At the r2SCAN level, Hf substituting for Zr in ZrTiSi2 (Pmc21) (25% Hf) shows a lattice constant a of 3.711 Å, a b-axis length of 5.159 Å, a unit-cell parameter c of 6.778 Å, a mean dopant-site bond length (CN = 7) of 2.707 Å and a ΔV$_{atom}$/V$_{atom}$ of -0.618 %.
According to rev-vdW-DF2, PbSn$_{2}$O$_{3}$ (P2$_{1}$/m) has a lattice constant a of 6.238 Å, a b-axis length of 3.995 Å, a unit-cell parameter c of 9.097 Å, a D$_{calc}$ of 7.240 g/cm3, a mean distance to the closest neighbouring atom of 2.198 Å and a lattice parameter β (conventional cell) of 94.63 °.
At the PBEsol level, half-Heusler ScPtSb (F$\bar{4}$3m) shows a lattice constant a of 6.312 Å, a D$_{calc}$ of 9.557 g/cm3, a mean distance to the closest neighbouring atom of 2.733 Å and an average distance from Pt to its 8 nearest neighbors of 2.733 Å. In the lab, it shows a = 6.312 Å (powder).
According to PBEsol, Sn$_{2}$GeSeTe$_{2}$ (P3m1) has a lattice constant a of 4.261 Å and a unit-cell parameter c of 10.66 Å.
According to PBE, cubic CaTiO$_{3}$ has a lattice constant a of 3.884 Å, a D$_{calc}$ of 3.853 g/cm3, a mean distance to the closest neighbouring atom of 2.103 Å and an average distance from Ca to its 12 nearest neighbors of 2.746 Å. In the lab, it shows a = 3.81 Å (perovskite (E2_1), indexed as cubic perovskite type). In the lab, CaTiO3 (perovskite, Pnma) shows a density of 3.98 g/cm³.
According to PBEsol, ZrTiN2 (R-3m) has a lattice constant a of 3.106 Å, a unit-cell parameter c of 15.15 Å, a D$_{calc}$ of 6.575 g/cm3, a mean distance to the closest neighbouring atom of 2.169 Å and a shortest nearest-neighbor distance of 2.144 Å.
At the r2SCAN level, Ca substituting for Na (4-fold site) in Na2CrO4 (Cmcm) (1 in 12) shows a lattice constant a of 5.850 Å, a b-axis length of 9.148 Å, a unit-cell parameter c of 7.083 Å and a mean dopant-site bond length (CN = 4) of 2.332 Å.
According to PBE+D3(BJ), an I dopant on a Se site (site 2 of 2) in Pd$_{2}$Te$_{2}$SeS (P3m1) (1 of 6 replaced) has a lattice constant a of 3.885 Å, a unit-cell parameter c of 19.40 Å, a mean dopant-site bond length (CN = 3) of 2.726 Å and a ΔV$_{atom}$/V$_{atom}$ of 1.949 %.
At the r2SCAN level, Mn5Si3-type Y$_{5}$Si$_{3}$ shows a lattice constant a of 8.454 Å and a unit-cell parameter c of 6.398 Å. As measured, it has a = 8.409, c = 6.342 Å (polycrystal, powder X-ray diffraction).
According to PBEsol, Ge substituting for In in spinel ZnIn2O4 (Fd-3m) (12.5% Ge) has a lattice constant a of 8.884 Å, a mean dopant-site bond length (CN = 6) of 1.976 Å and a ΔV$_{atom}$/V$_{atom}$ of -1.130 %.
At the PBEsol level, V substituting for Fe in FeAu7 (I4/mmm) (1 in 4) shows a lattice constant a of 5.712 Å, a unit-cell parameter c of 8.149 Å, a mean dopant-site bond length (CN = 12) of 2.878 Å and a ΔV$_{atom}$/V$_{atom}$ of 0.389 %.
According to PBEsol, ThFe2CSi (Cmcm) has a lattice constant a of 3.867 Å, a b-axis length of 10.57 Å and a unit-cell parameter c of 6.693 Å. Measurements on it find a = 3.863 Å (X-ray diffraction, on the paper's own axes).
At the PBEsol level, NbW$_{2}$MoSi$_{8}$ (Cmmm) shows a lattice constant a of 4.545 Å, a b-axis length of 7.903 Å, a unit-cell parameter c of 9.087 Å, a D$_{calc}$ of 7.949 g/cm3, a mean distance to the closest neighbouring atom of 2.612 Å and a shortest nearest-neighbor distance of 2.600 Å.
According to r2SCAN, SnGe$_{3}$ (P6$_{3}$mc) has a lattice constant a of 4.171 Å and a unit-cell parameter c of 13.70 Å.
At the r2SCAN level, rhombohedral B$_{4}$C shows a lattice constant a of 5.632 Å and a unit-cell parameter c of 12.08 Å. In the lab, it shows a = 5.6, c = 12.07 Å.
According to PBEsol, a Si dopant on a Ga site (site 2 of 3) in InGa$_{3}$B$_{2}$P$_{6}$ (P3m1) (1 of 9 replaced) has a lattice constant a of 3.647 Å, a unit-cell parameter c of 18.55 Å, a mean dopant-site bond length (CN = 4) of 2.235 Å and a ΔV$_{atom}$/V$_{atom}$ of -0.397 %.
At the r2SCAN level, a Nb dopant on a Ti site (site 2 of 3) in HfTi$_{3}$O$_{8}$ (P2) (1 of 6 replaced) shows a lattice constant a of 4.669 Å, a b-axis length of 5.592 Å, a unit-cell parameter c of 5.021 Å, a mean dopant-site bond length (CN = 6) of 2.018 Å and a ΔV$_{atom}$/V$_{atom}$ of 1.888 %.
At the PBEsol level, VReSi4 (C2/m, No. 12) shows a lattice constant a of 8.277 Å, a b-axis length of 3.133 Å, a unit-cell parameter c of 6.299 Å, a D$_{calc}$ of 7.679 g/cm3, a mean distance to the closest neighbouring atom of 2.523 Å and a lattice parameter β (conventional cell) of 112.3 °.
At the PBE level, WAl$_{12}$ (Im$\bar{3}$) shows a lattice constant a of 7.593 Å. In experiments on it, a = 7.58 Å (powder diffraction).
At the PBE+D3(BJ) level, a Mo dopant on a W site (next to 6 Se) in WSeS (P$\bar{6}$m2) (1 of 12 replaced) shows a lattice constant a of 3.213 Å, a unit-cell parameter c of 24.91 Å, a mean dopant-site bond length (CN = 6) of 2.517 Å and a ΔV$_{atom}$/V$_{atom}$ of -0.066 %.
At the LDA level, S substituting for N in wurtzite AlN (P63mc) (1 in 18) shows a lattice constant a of 3.125 Å, a unit-cell parameter c of 5.051 Å, a mean dopant-site bond length (CN = 4) of 2.244 Å and a ΔV$_{atom}$/V$_{atom}$ of 3.961 %.
According to r2SCAN, Mg$_{2}$Cd$_{2}$STe$_{3}$ (Pmm2) has a lattice constant a of 4.489 Å, a b-axis length of 8.998 Å and a unit-cell parameter c of 6.240 Å.
At the PBE level, ScAlO$_{3}$ (R3c) shows a lattice constant a of 5.110 Å, a unit-cell parameter c of 13.36 Å, a D$_{calc}$ of 3.956 g/cm3, a mean distance to the closest neighbouring atom of 1.929 Å and a shortest nearest-neighbor distance of 1.893 Å. In experiments on ScAlO3 (perovskite, Pnma), the density is 4.28 g/cm³.
According to r2SCAN, BaAgAs (P63/mmc) has a lattice constant a of 4.626 Å and a unit-cell parameter c of 8.998 Å. Measurements on it find a = 4.607, c = 8.915 Å (powder XRD).
According to PBEsol, CdHgSe$_{2}$ (P3m1) has a lattice constant a of 4.324 Å, a unit-cell parameter c of 7.055 Å, a D$_{calc}$ of 6.847 g/cm3, a mean distance to the closest neighbouring atom of 2.642 Å and a shortest nearest-neighbor distance of 2.635 Å.
At the PBEsol level, SiGe (C2/m) (under -1% of biaxial strain in the (11-20) plane ({110} on the underlying cubic axes)) shows a lattice constant a of 6.721 Å, a b-axis length of 3.940 Å and a unit-cell parameter c of 6.713 Å.
At the PBE level, an Ag substitutional in 2H-Au (1 of 36 replaced) shows a lattice constant a of 2.910 Å, a unit-cell parameter c of 4.902 Å, a mean dopant-site bond length (CN = 12) of 2.934 Å and a ΔV$_{atom}$/V$_{atom}$ of -0.046 %.
At the PBE level, a Se dopant on an As site in InGaAsSb (R3m) (14.3% Se doping) shows a lattice constant a of 4.426 Å, a unit-cell parameter c of 21.47 Å, a mean dopant-site bond length (CN = 4) of 2.765 Å and a ΔV$_{atom}$/V$_{atom}$ of 1.378 %.
According to r2SCAN, a sheet of InGaTe2 has a lattice constant a of 4.205 Å and a geometric thickness (center to center of the outermost atoms) of 5.274 Å.
At the r2SCAN level, a Mo dopant on a Ta site in Ta$_{3}$CN$_{2}$ (R32) (1 of 12 replaced) shows a lattice constant a of 5.132 Å, a unit-cell parameter c of 8.603 Å, a mean dopant-site bond length (CN = 6) of 2.229 Å and a ΔV$_{atom}$/V$_{atom}$ of -0.691 %.
According to PBE, Ge substituting for Al (next to 8 Al, 2 Nb and 2 Ta) in TaNbAl6 (C2/m) (8.33% Ge) has a lattice constant a of 9.454 Å, a b-axis length of 3.853 Å, a unit-cell parameter c of 7.697 Å, a mean dopant-site bond length (CN = 12) of 2.834 Å and a ΔV$_{atom}$/V$_{atom}$ of 0.202 %.
According to PBEsol, MgAl$_{2}$O$_{4}$ (Imma) has a lattice constant a of 5.661 Å, a b-axis length of 5.729 Å and a unit-cell parameter c of 8.062 Å.